In experiments on HfC (Fm-3m), the Debye temperature is 549 K (calorimetric, per gram-atom of alloy, low-temperature heat capacity). DFT-r2SCAN predicts that B1 HfC has a frequency of the highest phonon mode of 706 1/cm, a centroid of the phonon DOS of 362 1/cm, a θ_D (from mean phonon frequency) of 695 K, a largest gap in the phonon spectrum of 176 1/cm, an energy of zero-point lattice vibrations of 67.3 meV/atom and a c_v at 298 K of 0.197 J/(g K). DFT-r2SCAN predicts that Na6PbO5 (I4mm) has a frequency of the highest phonon mode of 567 1/cm, a highest zone-centre LO frequency of 566 1/cm, a centroid of the phonon DOS of 257 1/cm, a θ_D (from mean phonon frequency) of 494 K, a largest gap in the phonon spectrum of 38 1/cm and an energy of zero-point lattice vibrations of 47.9 meV/atom. DFT-r2SCAN predicts that ScYSi₂O₇ (No. 5) has a frequency of the highest phonon mode of 1128 1/cm, a highest zone-centre LO frequency of 1128 1/cm, a centroid of the phonon DOS of 465 1/cm, a θ_D (from mean phonon frequency) of 892 K, a largest gap in the phonon spectrum of 148 1/cm and an energy of zero-point lattice vibrations of 86.5 meV/atom. r²SCAN+rVV10 predicts that ScYBa₃S₆ (No. 167) has a frequency of the highest phonon mode of 345 1/cm, a highest zone-centre LO frequency of 345 1/cm, a centroid of the phonon DOS of 175 1/cm, a θ_D (from mean phonon frequency) of 335 K, a largest gap in the phonon spectrum of 0 1/cm and an energy of zero-point lattice vibrations of 32.5 meV/atom. DFT-r2SCAN gives InAsO₃ (No. 160) a frequency of the highest phonon mode of 786 1/cm, a centroid of the phonon DOS of 339 1/cm, a θ_D (from mean phonon frequency) of 650 K, a largest gap in the phonon spectrum of 64 1/cm, an energy of zero-point lattice vibrations of 63.0 meV/atom and a c_v at 298 K of 0.407 J/(g K). r²SCAN+rVV10 gives Nb2PtSe2S4 (C2/m) a frequency of the highest phonon mode of 392 1/cm, a centroid of the phonon DOS of 222 1/cm, a θ_D (from mean phonon frequency) of 426 K, a largest gap in the phonon spectrum of 0 1/cm, an energy of zero-point lattice vibrations of 41.3 meV/atom and a c_v at 298 K of 0.301 J/(g K). DFT-r2SCAN predicts that SrPdP₂O₈ (No. 15) has a frequency of the highest phonon mode of 1190 1/cm, a centroid of the phonon DOS of 479 1/cm, a θ_D (from mean phonon frequency) of 918 K, a largest gap in the phonon spectrum of 175 1/cm, an energy of zero-point lattice vibrations of 89.0 meV/atom and a c_v at 298 K of 0.514 J/(g K). DFT-r2SCAN gives A-type Pr₂O₃ (No. 164) a frequency of the highest phonon mode of 581 1/cm, a highest zone-centre LO frequency of 581 1/cm, a centroid of the phonon DOS of 276 1/cm, a θ_D (from mean phonon frequency) of 529 K, a largest gap in the phonon spectrum of 0 1/cm and an energy of zero-point lattice vibrations of 51.3 meV/atom. As measured, In3Ru (P42/mnm) has a Debye temperature of 258 K (single crystal, calorimetric, specific heat). DFT-r2SCAN predicts that In₃Ru (No. 136) has a frequency of the highest phonon mode of 266 1/cm, a highest zone-centre LO frequency of 266 1/cm, a centroid of the phonon DOS of 132 1/cm, a θ_D (from mean phonon frequency) of 254 K, a largest gap in the phonon spectrum of 0 1/cm and an energy of zero-point lattice vibrations of 24.6 meV/atom. DFT-r2SCAN gives Ag₃RbSe₂ (No. 12) a frequency of the highest phonon mode of 180 1/cm, a highest zone-centre LO frequency of 171 1/cm, a centroid of the phonon DOS of 88 1/cm, a θ_D (from mean phonon frequency) of 170 K, a largest gap in the phonon spectrum of 0 1/cm and an energy of zero-point lattice vibrations of 16.4 meV/atom. As measured, FeSe2 (Pnnm) has a Debye temperature of 366 K (calorimetric, near 0 K, from T^3 law). DFT-r2SCAN predicts that marcasite-type FeSe2 (Pnnm) has a frequency of the highest phonon mode of 353 1/cm, a highest zone-centre LO frequency of 353 1/cm, a centroid of the phonon DOS of 220 1/cm, a θ_D (from mean phonon frequency) of 422 K, a largest gap in the phonon spectrum of 0 1/cm and an energy of zero-point lattice vibrations of 40.9 meV/atom. DFT-r2SCAN gives ZnLi₆O₄ (No. 137) a frequency of the highest phonon mode of 741 1/cm, a highest zone-centre LO frequency of 741 1/cm, a centroid of the phonon DOS of 410 1/cm, a θ_D (from mean phonon frequency) of 787 K, a largest gap in the phonon spectrum of 0 1/cm and an energy of zero-point lattice vibrations of 76.3 meV/atom. r²SCAN+rVV10 gives VTaAg₆S₈ (No. 115) a frequency of the highest phonon mode of 407 1/cm, a highest zone-centre LO frequency of 406 1/cm, a centroid of the phonon DOS of 191 1/cm, a θ_D (from mean phonon frequency) of 367 K, a largest gap in the phonon spectrum of 61 1/cm and an energy of zero-point lattice vibrations of 35.6 meV/atom. DFT-r2SCAN gives TiSiO₄ (No. 216) (remark: has imaginary modes) a frequency of the highest phonon mode of 1161 1/cm and a highest zone-centre LO frequency of 1138 1/cm. DFT-r2SCAN predicts that Cu2MgSe2 (R-3m) has a frequency of the highest phonon mode of 346 1/cm, a highest zone-centre LO frequency of 341 1/cm, a centroid of the phonon DOS of 141 1/cm, a θ_D (from mean phonon frequency) of 271 K, a largest gap in the phonon spectrum of 22 1/cm and an energy of zero-point lattice vibrations of 26.3 meV/atom. r²SCAN+rVV10 predicts that gamma-Sr₂GeSe₄ has a frequency of the highest phonon mode of 293 1/cm, a highest zone-centre LO frequency of 293 1/cm, a centroid of the phonon DOS of 135 1/cm, a θ_D (from mean phonon frequency) of 258 K, a largest gap in the phonon spectrum of 55 1/cm and an energy of zero-point lattice vibrations of 25.0 meV/atom. DFT-r2SCAN gives MoMnN₂ (No. 57) a frequency of the highest phonon mode of 679 1/cm, a centroid of the phonon DOS of 379 1/cm, a θ_D (from mean phonon frequency) of 727 K, a largest gap in the phonon spectrum of 99 1/cm, an energy of zero-point lattice vibrations of 70.5 meV/atom and a c_v at 298 K of 0.415 J/(g K). r²SCAN+rVV10 predicts that Ag₂SrSe₂ (No. 164) has a frequency of the highest phonon mode of 197 1/cm, a highest zone-centre LO frequency of 191 1/cm, a centroid of the phonon DOS of 103 1/cm, a θ_D (from mean phonon frequency) of 198 K, a largest gap in the phonon spectrum of 0 1/cm and an energy of zero-point lattice vibrations of 19.2 meV/atom. r²SCAN+U gives NiBi₂TeO₈ (No. 65) (remark: has imaginary modes; may be too low, without LO-TO splitting) a frequency of the highest phonon mode of 683 1/cm. DFT-r2SCAN gives V2O5 (Cc) a frequency of the highest phonon mode of 1083 1/cm, a highest zone-centre LO frequency of 1083 1/cm, a centroid of the phonon DOS of 413 1/cm, a θ_D (from mean phonon frequency) of 792 K, a largest gap in the phonon spectrum of 126 1/cm and an energy of zero-point lattice vibrations of 76.8 meV/atom. r²SCAN+rVV10 gives Pb₂RbBr₅ (No. 140) a frequency of the highest phonon mode of 155 1/cm, a highest zone-centre LO frequency of 153 1/cm, a centroid of the phonon DOS of 79 1/cm, a θ_D (from mean phonon frequency) of 152 K, a largest gap in the phonon spectrum of 0 1/cm and an energy of zero-point lattice vibrations of 14.7 meV/atom. DFT-r2SCAN predicts that Ta₅Sr₅O₁₇ (No. 58) (remark: has imaginary modes; may be too low, without LO-TO splitting) has a frequency of the highest phonon mode of 884 1/cm. r²SCAN+U gives CaCrP₂O₈ (No. 12) (remark: has imaginary modes; may be too low, without LO-TO splitting) a frequency of the highest phonon mode of 1183 1/cm. DFT-r2SCAN predicts that AlCaSiH (No. 156) has a frequency of the highest phonon mode of 1390 1/cm, a highest zone-centre LO frequency of 1376 1/cm, a centroid of the phonon DOS of 417 1/cm, a θ_D (from mean phonon frequency) of 800 K, a largest gap in the phonon spectrum of 443 1/cm and an energy of zero-point lattice vibrations of 77.6 meV/atom.